{"compound": "ZrWO5", "space_group": "Pm", "system": "-1.5% biaxial strain in the (100) plane", "method": "GGA-PBEsol", "remark": "doubtful", "ΔE vs. the undeformed cell [meV/atom]": 4.614}
{"compound": "NaCuS", "space_group": "P4/nmm", "method": "LDA", "remark": "without LO-TO splitting", "maximum zone-center phonon frequency (no LO-TO splitting) [1/cm]": 282}
{"compound": "InAgO", "space_group": "P4/mmm", "method": "GGA-PBEsol", "D(E) averaged from about 0.2 eV below to about 0.2 eV above E_F [states/eV per atom]": 0.225, "average Fermi velocity [10⁵ m/s]": 5.657}
{"compound": "TaCo2", "space_group": "Fd-3m", "method": "GGA-PBEsol", "magnetic moment [μB per atom]": 0.17}
{"compound": "wurtzite GaAs", "expt.": "GaAs (P63mc): highest zone-centre phonon 267 cm⁻¹ (nanostructure, Raman scattering at room temperature)", "method": "PET-MAD-S 1.6 (machine-learned potential)", "remark": "without LO-TO splitting", "maximum zone-center phonon frequency (no LO-TO splitting) [1/cm]": 261}
{"compound": "Nb3AlN4", "space_group": "Pm-3m", "method": "MACE-MPA-0 (machine-learned potential)", "remark": "without LO-TO splitting", "maximum zone-center phonon frequency (no LO-TO splitting) [1/cm]": 498}
{"compound": "In5Ga3N8", "space_group": "P-4", "system": "biaxial ε_∥ = +0.5%, (001) plane", "method": "GGA-PBE", "volume [Å³ per atom]": 14.4}
{"compound": "YTaCu2Si4", "space_group": "P4mm", "method": "rSCAN", "calculated E_gap [eV]": 0.00}
{"compound": "Ca3TiCBi2", "space_group": "P-6m2", "method": "GGA-PBEsol", "D(E) averaged from about 0.4 eV below to about 0.4 eV above E_F [states/eV per atom]": 0.702}
{"compound": "InBPSb", "space_group": "R3m", "system": "at 6 GPa", "method": "MACE-MPA-0 (machine-learned potential)", "remark": "without LO-TO splitting", "maximum zone-center phonon frequency (no LO-TO splitting) [1/cm]": 593}
{"compound": "diamond (C)", "expt.": "hole mass 0.75 m_e (diamond, Hall effective mass)", "method": "r²SCAN", "m_h* (harmonic average over directions) [m₀]": 0.323}
{"compound": "B2 NbRu", "expt.": "volume 16.14 Å³/atom (diffraction)", "method": "GGA-PBEsol", "volume [Å³ per atom]": 15.4}
{"compound": "BiSbSeTe2", "system": "two-dimensional crystal, under an in-plane biaxial strain of -1%", "method": "PET-OMAD-S (machine-learned potential)", "remark": "without LO-TO splitting", "maximum zone-center phonon frequency (no LO-TO splitting) [1/cm]": 187}
{"compound": "CdZnO2", "space_group": "P-6m2", "method": "MACE-MPA-0 (machine-learned potential)", "volume [Å³ per atom]": 14.2}
{"compound": "Li8SnO6", "space_group": "P63cm", "method": "GGA-PBEsol", "mass density [g/cm3]": 3.026, "⟨d_NN⟩ [Å]": 1.946, "a [Å]": 5.633, "c-axis length [Å]": 10.79, "average Sn-site bond length (4 nearest neighbors) [Å]": 1.965}
{"compound": "CdMgTe2", "space_group": "P3m1", "method": "r²SCAN", "conduction-band effective mass [m₀]": 0.14}
{"compound": "corundum-type In2O3", "space_group": "R-3c", "expt.": "volume 12.61 Å³/atom (diffraction)", "method": "GGA-PBE", "volume [Å³ per atom]": 13.3}
{"compound": "BaSrAl8", "space_group": "Cmmm", "method": "MACE-MPA-0 (machine-learned potential)", "polycrystalline shear modulus in the Voigt-Reuss-Hill approximation [GPa]": 27.96, "VRH Young's modulus [GPa]": 71.71}
{"compound": "chalcopyrite ZnSnAs2", "expt.": "band gap 0.7 eV", "method": "PBE0", "calculated min. direct gap [eV]": 1.248}
{"compound": "Ag3ClBr2", "space_group": "P-3m1", "method": "PBE+D4", "formation energy from the elements [eV per atom]": -0.47}
{"compound": "GaAl5As6", "space_group": "P3m1", "method": "GGA-PBE", "conduction-band effective mass [m₀]": 0.09}
{"compound": "YScInN3", "space_group": "C2/m", "system": "pressurized to 12 GPa", "method": "WC", "conduction-band effective mass [m₀]": 0.38}
{"compound": "BaCdSn2", "space_group": "Amm2", "method": "LAK", "remark": "doubtful: it includes the strain energy of another functional's geometry", "formation energy from the elements [eV per atom]": -0.18}
{"compound": "SrCo2P2", "space_group": "I4/mmm", "method": "GGA-PBE", "magnetic moment [μB per atom]": 0.12}